Simulation summary

We ran r²SCAN on NaCaGa2Sn2 (P63/mmc) and found that its modulus of rigidity (G) is 21 GPa and its Young's modulus E is 52 GPa.
When orthorhombic La₂Co₃Ge₅ (Ibam, no. 72) (spin polarisation off) is calculated with PBE, the modulus of rigidity (G) is 50 GPa and the Young's modulus E is 130 GPa.
When Na2PtP (P63/mmc) is calculated with r²SCAN, the modulus of rigidity (G) is 26 GPa and the Young's modulus E is 66 GPa.
When orthorhombic Cs₂Pt₃S₄ (Fmmm, no. 69) is calculated with r²SCAN+rVV10, the modulus of rigidity (G) is 13 GPa and the Young's modulus E is 34 GPa.
When tetragonal NaNH₂ (I4̄, no. 82) is calculated with r²SCAN, the modulus of rigidity (G) is 4 GPa and the Young's modulus E is 11 GPa.
We ran r²SCAN on CaRu2P2 (I4/mmm) and found that its modulus of rigidity (G) is 82 GPa and its Young's modulus E is 194 GPa.
We ran r²SCAN on monoclinic AlReO₄ (P2/c, no. 13) and found that its modulus of rigidity (G) is 153.1 GPa and its Young's modulus E is 384 GPa.
We ran r²SCAN on half-Heusler HfCoSb and found that its modulus of rigidity (G) is 92 GPa and its Young's modulus E is 229 GPa. Experiment gives it a Young's modulus of 192 GPa (sound velocities).
We ran r²SCAN on monoclinic PbSnS₂ (P2₁/m, no. 11) and found that its modulus of rigidity (G) is 16 GPa and its Young's modulus E is 40 GPa.
We ran PBE on hexagonal Na₄ICl₃ (P6₃/mmc, no. 194) and found that its modulus of rigidity (G) is 4.1 GPa and its Young's modulus E is 11 GPa.
When orthorhombic HfTi₂N₃Cl₃ (Aea2, no. 41) (spin polarisation off) is calculated with r²SCAN+rVV10, the modulus of rigidity (G) is 22.5 GPa and the Young's modulus E is 57.6 GPa.
When YScSeS (P3m1) is calculated with PBE, the modulus of rigidity (G) is 50 GPa and the Young's modulus E is 125 GPa.
When TaGeAs (P4/nmm) is calculated with r²SCAN, the modulus of rigidity (G) is 106.5 GPa and the Young's modulus E is 261 GPa.
When Na2AgAs (Cmcm) is calculated with r²SCAN+rVV10, the modulus of rigidity (G) is 20 GPa and the Young's modulus E is 50 GPa.
When triclinic Tl₃InAs₂ (P1̄, no. 2) (spin polarisation off) is calculated with r²SCAN+rVV10, the modulus of rigidity (G) is 11 GPa and the Young's modulus E is 30 GPa.
We ran r²SCAN on monoclinic HfTiO₄ (P2₁, no. 4) and found that its modulus of rigidity (G) is 106 GPa and its Young's modulus E is 271 GPa.